Simulation summary

When Sc<sub>2</sub>ZrAl intermetallic (space group I4/mmm) is calculated with PBE, the crystal density is 4.06 g/cm³, the formation energy with respect to competing phases is 52 meV/atom, the cohesive energy E<sub>c</sub> is 4.69 eV per atom and the total density of states (TDOS) at E<sub>F</sub> is 1.17 per eV per atom. When lithium thallium indium chloride (LiTl<sub>2</sub>InCl<sub>6</sub>) (space group I4/m) is calculated with r²SCAN+rVV10, the mean atomic volume is 24.9 Å3/atom. When Sb in Cu at 360 °C and −1.5 GPa is calculated with PBEsol barriers and modes in the five-frequency model (remark: positive pressure is hydrostatic tension), the log10 of the impurity diffusion coefficient in cm² s⁻¹ is -16.30. We ran r²SCAN+rVV10 on a (1 1 1) slab of La<sub>2</sub>RhIr intermetallic (space group Fm-3m) (another cut) and found that its vacuum work function is 2.78 eV. When barium scandium gold silicide (Ba<sub>2</sub>ScAuSi<sub>2</sub>) (space group P-4m2) is calculated with r²SCAN+rVV10, the formation energy is -0.65 eV per atom. When the (111) surface of ThRe2B2 (space group Fddd) is calculated with RPBE, the adsorption energy of intact N<sub>2</sub> (RPBE) is -1.33 eV. We ran r²SCAN on VRe2Si2 (space group I4/mmm) and found that its net magnetic moment μ is 0.19 μB per atom. We ran PBEsol on Zr<sub>3</sub>Cu<sub>2</sub>As<sub>2</sub>Te<sub>2</sub> (space group P-3m1) and found that its net magnetic moment μ is 0.00 μB per atom. In the lab, CsYZnTe3 (Cmcm) shows a volume of 35.46 Å³/atom (153 K, diffraction). When CsYZnTe3 (space group Cmcm) is calculated with r²SCAN+rVV10, the mean atomic volume is 35.6 Å3/atom. When RaAuBi intermetallic (space group I4<sub>1</sub>md) is calculated with r²SCAN+rVV10, the mean atomic volume is 34.3 Å3/atom. When LaPtSb (space group P63/mmc) is calculated with r²SCAN, the formation energy is -1.33 eV per atom. We ran r²SCAN hyperfine tensor on 3C-SiC:VV⁰ [side: Ge, back: Sn, strain (%): (+2, +2, +1)] and found that its dipolar coupling constant b for ¹³C on site C1 is 21.3 MHz. We ran r²SCAN+rVV10 on titanium tantalum sulfide (TiTa<sub>5</sub>S) (space group P4/nmm) and found that its crystal density is 13.45 g/cm³, its cohesive energy E<sub>c</sub> is 7.54 eV per atom and its total density of states (TDOS) at E<sub>F</sub> is 0.955 per eV per atom. We ran r²SCAN on lanthanum copper hydride (La<sub>2</sub>Cu<sub>10</sub>H) (space group Amm2) (no spin) and found that its mean atomic volume is 14.6 Å3/atom. We ran PBEsol line-up and work functions (HSE06 valence edge cancels) on Rh on GaP(110) and found that its S parameter for Fermi-level pinning is 0.088. When Ge: germanium with 2 C and 1 P added, and 4 Ge removed, in charge state +1, structure 8beb83 is calculated with our DFT code (PBEsol), the energy relative to the initial configuration is -0.10 eV. We ran HSE06 on sodium gallium hydride (NaGaH<sub>2</sub>) (space group P3<sub>1</sub>21) and found that its theoretical band gap E<sub>g</sub> is 2.69 eV. When As in GaN is calculated with VASP (PBE), the trap level above the valence band edge is 0.1627 eV, the energy barrier for hole capture is 0.00124 eV, the DLTS signal peak temperature T<sub>p</sub> is 79.6 K and the radiative electron capture coefficient is 9.68 10⁻¹³ cm³/s. We ran HSE06 on defect chalcopyrite HgAl<sub>2</sub>Se<sub>4</sub> and found that its theoretical band gap E<sub>g</sub> is 2.42 eV. When BPSe<sub>4</sub> (space group I-4) is calculated with r²SCAN+rVV10, the crystal density is 4.39 g/cm³, the formation energy with respect to competing phases is 27 meV/atom and the cohesive energy E<sub>c</sub> is 3.58 eV per atom. When the −1.5%-strained Pt/Ru(0001) surface at 100 Pa and 50 °C is calculated with RPBE (remark: counted from water less hydrogen), the ΔE_O is 2.37 eV. We ran r²SCAN+rVV10 on ScOI (space group R-3m) and found that its crystal density is 5.11 g/cm³, its formation energy with respect to competing phases is 95 meV/atom and its cohesive energy E<sub>c</sub> is 5.58 eV per atom. In experiments on TiO2 (P42/mnm), the smallest direct gap is 3.2 eV (rutile) and the density is 4.26 g/cm³ (rutile, 298 K). When rutile TiO<sub>2</sub> (space group P4<sub>2</sub>/mnm) is calculated with HSE06, the theoretical minimum direct band gap is 3.44 eV, the crystal density is 4.29 g/cm³ and the formation energy with respect to competing phases is 31 meV/atom. We ran r²SCAN on lanthanum nickel nitride (La<sub>4</sub>NiN) (space group C2/m) and found that its net magnetic moment μ is 0.00 μB per atom.